Computed values

According to DFT-PBEsol, Sc3Co2Al4 (space group P-6) (magnetic ordering: ferromagnetic) has an enthalpy of formation of -0.53 eV atom⁻¹. At the PET-OMat-S (machine-learned potential) level, Mn3Ru3Pt2Ni2 (space group P4mm) (remark: not the ground state) shows a mean atomic volume of 13.6 Å^3/atom. According to DFT-r2SCAN, Ta4InGa (space group C2/m) ((001) plane strained biaxially by +2%) has a mean atomic volume of 18.3 Å^3/atom. At the PET-MAD-S 1.6 (machine-learned potential) level, tetragonal CaTiO3 (space group I4/mcm) (shear strain of +1.5% between the [100] and [001] directions) shows an elastic strain energy of -3.575 meV per atom and a stress in shear of 1.156 GPa. According to DFT (LDA), CuIn3 (space group P63/mmc) (remark: doubtful: it includes the strain energy of another functional's geometry) has an enthalpy of formation of 0.18 eV atom⁻¹. According to DFT-r2SCAN, CrRh6Ag (space group P4/mmm) has an enthalpy of formation of 0.04 eV atom⁻¹. At the DFT-r2SCAN level, CsInSe (space group P4/nmm) (remark: doubtful) shows a hole effective mass (harmonic mean over directions) of 1.355 mₑ. According to PET-OMat-S (machine-learned potential), Ge2Te (space group C2/m) has a mean atomic volume of 29.7 Å^3/atom. According to DFT-HSE06, BaPdSe2O6 (space group C2/c) has a cell length a of 8.466 angstrom, a b-axis lattice constant of 5.223 angstrom, a c-axis length of 15.92 angstrom, a density of 4.699 g cm⁻³, a mean nearest-neighbour distance of 1.832 angstrom and a conventional unit cell angle β of 92.37 degrees. As measured, BaPdSe2O6 (C2/c) has a = 8.083, b = 5.221, c = 16.004 Å (single crystal, 293 K, single-crystal X-ray diffraction, on the paper's own axes). At the r2SCAN+D3(BJ) level, Mg2ScAs2 (space group P-3m1) (-2% biaxial strain in the (10-10) plane) shows a DOS within ~0.2 eV of EF of 0.433 states/eV per atom, an elastic strain energy of 6.549 meV per atom and a mean biaxial stress (tension positive) of -2.669 GPa. At the PET-OMat-S (machine-learned potential) level, NaInTe (space group Cmcm) shows a G_VRH of 9.90 GPa, a modulus of elasticity (Hill average) of 25.81 GPa, a polycrystalline Poisson's ratio ν (Hill average) of 0.303, an aggregate compressional wave velocity VP of 2.811 km/s, a transverse elastic wave velocity in the polycrystal of 1.493 km/s and a Debye temperature derived from elastic moduli of 154.8 K. At the DFT-r2SCAN level, Ca4CdPb2 (space group R-3m) shows an enthalpy of formation of -0.63 eV atom⁻¹. According to DFT-HSE06, CaGeSeO6 (space group P312) has a mean atomic volume of 11.6 Å^3/atom. At the DFT-r2SCAN level, Ba6NiZn (space group P-31c) shows a computed energy gap of 0.00 eV. At the r2SCAN+D3(BJ) level, SnZrSe2Te2 (space group C2/m) (remark: doubtful: it relaxed to a cell whose proportions differ from the given one's by over 8%) shows an enthalpy of formation of -0.76 eV atom⁻¹. At the DFT-PBEsol level, Pd9HfPb2 (space group P-3m1) shows a DOS within ~0.4 eV of EF of 0.257 states/eV per atom.